First-principles data

Within PBEsol+SOC, a (001) film of Sc<sub>2</sub>N (about 7 Å thick) is found to have an E<sub>vac</sub> − E<sub>F</sub> of 2.88 eV.
Within PET-MAD-S 1.6+D3(BJ) (machine-learned potential), Ag2SSrTe [Cmcm] is found to have a V/N of 25.2 Å^3/atom.
A neutral V<sub>Se</sub> center in scheelite-type CaSeO<sub>4</sub> (24-atom cell) was studied in PBEsol, where its cell spin magnetic moment equals 2 μB and its maximum atom-resolved spin moment equals 0.343 μB.
Within PBEsol, a neutral Y vacancy (next to 1 Cu, 2 Se and 3 Te) in Y8CuTe4Se3 [R-3m] (32-atom cell, from the pure elements) is found to have an E<sub>form</sub> of 1.95 eV.
Within HSE06, Ni6CuAl5 [C2/m] is found to have a mean density of states in a window of roughly ±0.4 eV centred on E<sub>F</sub> of 0.373 states/eV per atom.
Within PBEsol, a (001) film of Zn<sub>3</sub>Cu<sub>2</sub>Au<sub>4</sub> (about 12 Å thick (on the ordered crystal's own axes), with Cd for the outermost Au) is found to have an E<sub>vac</sub> − E<sub>F</sub> of 4.21 eV.
The (100) surface of Zr2N2O [I4/mmm] (8.0 Å film) was studied in HLE16, where its ionization energy equals 5.76 eV.
Within r2SCAN+D3(BJ)-ATM, La<sub>8</sub>Sb<sub>5</sub>S<sub>3</sub> [R-3m, #166] is found to have an enthalpy of formation of -1.86 eV per atom.
Within LDA, the (11-20) surface of AlMo<sub>2</sub>C [R3m, #160] (6.0 Å film) (remark: doubtful: it includes the strain energy of another functional's geometry) is found to have a surface energy γ of 2.96 J/m2.
Within r2SCAN+SOC, a Cd<sub>Al</sub> center (next to 3 Ag and 9 Al) in AlAg [R-3m, #166] (1 in 16) (remark: doubtful: it includes the strain energy of another functional's geometry) is found to have a substitution energy E<sub>sub</sub> of 0.57 eV.
The (100) surface of BiInAg [Immm, #71] (6.2 Å film) was studied in r2SCAN, where its surface energy γ equals 0.55 J/m2.
Within SevenNet-l3i5 (machine-learned potential), a Se<sub>Br</sub> center in EuHBr [P4/nmm, #129] (1 in 8) is found to have a substitution energy E<sub>sub</sub> of 0.39 eV.
Within v2-sregTM, Ir<sub>2</sub>CaBaN<sub>2</sub> [P-4m2, #115] is found to have a mean density of states in a window of roughly ±0.4 eV centred on E<sub>F</sub> of 0.331 states/eV per atom.
The (10-10) surface of Sn<sub>2</sub>Ga<sub>3</sub>PtCa<sub>3</sub> [P-62m, #189] (12.5 Å film) was studied in v2-sregTM, where its calculated energy band gap equals 0.00 eV.
A neutral Si vacancy (site 3 of 4) in Si7C5Ge2 [Imm2] (28-atom cell) was studied in r2SCAN-L, where its mean density of states in a window of roughly ±0.4 eV centred on E<sub>F</sub> equals 0.150 states/eV per atom.
Pb substituting for Si in thortveitite (Sc2Si2O7) [C2/m] (1 in 6) was studied in DD-r2SCANH, where its calculated largest E<sub>g</sub> near the Fermi energy equals 6.145 eV and its calculated energy separation between the highest filled and lowest empty states equals 6.145 eV.
The (100) surface of Sn<sub>2</sub>Zn<sub>2</sub>Sr [P2<sub>1</sub>/m, #11] (18.7 Å film) was studied in r2SCAN, where its E<sub>vac</sub> − E<sub>F</sub> equals 3.61 eV.
The (010) surface of CoV<sub>5</sub> [Cmmm, #65] (6.1 Å film) was studied in HISS, where its mean density of states in a window of roughly ±0.2 eV centred on E<sub>F</sub> equals 0.763 states/eV per atom.
Within TM, the orthorhombic CaPtH4(100) surface [Immm] (thickness t = 11.6 Å) is found to have an electron affinity (EA) of 3.71 eV.
Within OFR2, In substituting for Sn in Au7Ag3Sn2 [P2/m] (1 in 4) (remark: doubtful: it includes the strain energy of another functional's geometry) is found to have a substitution energy E<sub>sub</sub> of -0.31 eV.
A Sn<sub>C</sub> center (site 6 of 6) in GeSiC<sub>3</sub> [Cm, #8] (1 in 18) was studied in PBEsol, where its mean density of states in a window of roughly ±0.4 eV centred on E<sub>F</sub> equals 0.115 states/eV per atom.
The (010) surface of double perovskite MnCoLa<sub>2</sub>O<sub>6</sub> [P2<sub>1</sub>/c, #14] (10.8 Å film) was studied in r2SCAN, where its electron affinity (EA) equals 4.27 eV.
Within r2SCAN, a neutral As<sub>i</sub> center in AlGa<sub>6</sub>AsSb<sub>6</sub> [R3m, #160] (42-atom cell) is found to have a mean density of states in a window of roughly ±0.4 eV centred on E<sub>F</sub> of 0.125 states/eV per atom.
The (101) surface of AlTlPo<sub>2</sub> [I4/mcm, #140] (10.7 Å film) was studied in SCAN+rVV10, where its electron affinity (EA) equals 3.79 eV.
Within r2SCAN+SOC, the (001) surface of TiAs [P2<sub>1</sub>3, #198] (5.0 Å film) (remark: doubtful) is found to have an E<sub>vac</sub> − E<sub>F</sub> of 4.50 eV.
Within LDA, a sheet of InScS<sub>3</sub> [P2<sub>1</sub>/m, #11] (1 layer) is found to have an average electron effective mass of 0.65 m₀.
A (11-20) film of BeRb<sub>4</sub>P<sub>2</sub> (about 9 Å thick (on the ordered crystal's own axes), with Mg for the outermost Be) was studied in HSE06, where its calculated smallest direct gap equals 0.854 eV.
A neutral V<sub>O</sub> center in BiTeS<sub>2</sub>O [P4/nmm, #129] (40-atom cell) was studied in HSE06, where its mean density of states in a window of roughly ±0.4 eV centred on E<sub>F</sub> equals 0.151 states/eV per atom.
The (101) surface of MoCr8 [I4/mmm] (8.1 Å film) was studied in HSE06, where its E<sub>vac</sub> − E<sub>F</sub> equals 4.06 eV.
A neutral Mg vacancy in MgMn2Te4 [I41/amd] (28-atom cell) was studied in r2SCAN, where its mean radial shift ⟨Δr⟩ of the defect's first neighbours (negative if inward) equals -0.031 Å and its largest displacement magnitude among host-lattice atoms equals 0.060 Å.
Within r2SCAN, a neutral Al<sub>Ag</sub> center (site 3 of 3) in AlIn<sub>3</sub>Ag<sub>4</sub>Sr<sub>2</sub> [P-4m2, #115] (30-atom cell) is found to have a mean radial shift ⟨Δr⟩ of the defect's first neighbours (negative if inward) of -0.022 Å and a largest displacement magnitude among host-lattice atoms of 0.106 Å.
Within SCAN0, Nb substituting for Bi in MgBi2O6 [P42/mnm] (1 in 8) is found to have a calculated largest E<sub>g</sub> near the Fermi energy of 2.292 eV and a calculated energy separation between the highest filled and lowest empty states of 2.292 eV. In the lab, undoped MgBi2O6 (P42/mnm) shows a band gap of 1.8 eV (powder, optical band gap).